Simulation summary

Q: What does r2SCAN meta-GGA give for the indium aluminum nitride In5Al3N8 (P1, triclinic) (remark: doubtful: the cells may differ in a second way, such as a distortion that only some of them made, so their differences needn't come from the stated change)?
A: The calculated electronic band gap is 1.23 eV.

When Sr2PbO4 (Pbam) is measured, the optical gap is 1.75 eV (roughly, at room temperature, by diffuse reflectance, on a powder).
Q: What does HSE06@PBE give for the strontium lead oxide Sr2PbO4 (I4/mmm, tetragonal) (at 4 GPa)?
A: The calculated electronic band gap is 2.68 eV.

Task: estimate the DFT (PBE) result for the copper tantalum niobium telluride Cu6TaNbTe8 (P-42m, tetragonal).
Answer: calculated electronic band gap 0.97 eV

Q: What does DFT (PBE) give for KGdSeTe (R3m, rhombohedral) (+1.5% biaxial strain in the (0001) plane)?
A: The calculated electronic band gap is 0.84 eV.

Task: estimate the r2SCAN meta-GGA result for the rubidium lithium tantalum oxide RbLiTa2O6 (R32, rhombohedral).
Answer: calculated electronic band gap 2.80 eV

Q: What does DFT-LDA give for CuSnO2 (Pmm2)?
A: The calculated electronic band gap is 0.00 eV.

In the lab, TiO2 (P42/mnm) shows a band gap of 3.02 eV (rutile, direct).
Q: What does GW (G0W0@PBE) give for rutile (TiO2) (remark: doubtful: the step to a band edge, which was taken from another method's bands, may not hold here)?
A: The calculated electronic band gap is 3.06 eV.

Q: What does WC give for intermetallic TaNbNi2Al4 (Cm, monoclinic) (at 7.5 GPa)?
A: The calculated electronic band gap is 0.00 eV.

Q: What does WC give for the strontium hafnium tin oxide Sr2HfSnO6 (P4/mmm, tetragonal)?
A: The calculated electronic band gap is 2.51 eV.

Measurements on ZnSe0.5Te0.5 (alloy, F-43m) find a band gap of 2.12 eV.
Q: What does PBE0 give for Zn2SeTe (P3m1, trigonal)?
A: The calculated electronic band gap is 1.84 eV.

Q: What does LAK give for InGaPAs (P-4m2, tetragonal) (-0.75% biaxial strain in the (001) plane)?
A: The calculated electronic band gap is 1.04 eV.

Task: estimate the HSE06@PBE result for GeSi5N8 (I-4, tetragonal) (+1% biaxial strain in the (001) plane).
Answer: calculated electronic band gap 5.08 eV

Task: estimate the SCAN result for the lithium bismuth hafnium oxide LiBiHf2O6 (I-42m, tetragonal).
Answer: calculated electronic band gap 2.60 eV

Q: What does HSE06@PBE give for PbAl2ZrO6 (R32)?
A: The calculated electronic band gap is 3.56 eV.

Task: estimate the PBEsol0 result for MgZn2Te3 (Cm).
Answer: calculated electronic band gap 2.72 eV

Task: estimate the HSE06@PBE result for the gallium aluminum phosphide Ga3AlP4 (P-4m2, tetragonal).
Answer: calculated electronic band gap 2.24 eV

In experiments on Si (P63/mmc), the optical gap is 1.2 eV (4H, single crystal).
Q: What does DFT (PBEsol) give for lonsdaleite Si?
A: The calculated electronic band gap is 0.29 eV.

Task: estimate the mBJ result for the magnesium cobalt fluoride MgCoF4 (Cmmm, orthorhombic).
Answer: calculated electronic band gap 6.07 eV

Task: estimate the B3LYP result for Sn2Ge2SSe3 (Pm) (at 4.5 GPa).
Answer: calculated electronic band gap 1.17 eV

Task: estimate the DFT (PBE) result for intermetallic FeNi2Pt (Pmmm, orthorhombic).
Answer: calculated electronic band gap 0.00 eV

Q: What does rev-vdW-DF2 give for AlB3As4 (Imm2, orthorhombic)?
A: The calculated electronic band gap is 0.00 eV.

Q: What does PBE+D3 give for AgSbCl4 (P-1, triclinic)?
A: The calculated electronic band gap is 0.00 eV.

Q: What does DFT (PBEsol) give for the tantalum niobium oxide Ta3NbO10 (Pm, monoclinic) (-1% biaxial strain in the (001) plane)?
A: The calculated electronic band gap is 1.92 eV.

In experiments on unstrained SiO2 (quartz, P3121), the band gap is 9.0 eV (approximate).
Q: What does DFT (PBEsol) give for SiO2 (P6_222, hexagonal) (+1.5% biaxial strain in the (10-10) plane)?
A: The calculated electronic band gap is 5.44 eV.

Task: estimate the r²SCAN+rVV10 result for Li6SiWTe8 (P-42m, tetragonal).
Answer: calculated electronic band gap 0.00 eV

Task: estimate the HSE06@PBE result for Zn2SnGeO6 (R3, rhombohedral) (+1.5% biaxial strain in the (0001) plane, other dimensions held).
Answer: calculated electronic band gap 2.63 eV

Task: estimate the DFT (PBE) result for Rb3CuO2 (R-3c) (+2.25% shear strain between [0001] and [11-20]).
Answer: calculated electronic band gap 1.46 eV

Q: What does HSE06@PBE give for the rubidium silver antimonide Rb2AgSb (Cmcm, orthorhombic) (+0.8% biaxial strain in the (100) plane)?
A: The calculated electronic band gap is 1.77 eV.

Q: What does HSE06@PBE give for InYAl4N6 (Cm)?
A: The calculated electronic band gap is 3.34 eV.

Experiment gives ZnS0.5Te0.5 (alloy) a band gap of 2.36 eV.
Q: What does HSE06@PBE give for Zn2STe (R3m)?
A: The calculated electronic band gap is 1.14 eV.

Q: What does HSEsol give for CdI2-type SiS2 (P-3m1, trigonal)?
A: The calculated electronic band gap is 2.13 eV.

Q: What does PBE0 give for a 2D sheet of Fe2SSe (+1.5% uniaxial strain along a shortest lattice vector)?
A: The calculated electronic band gap is 0.00 eV.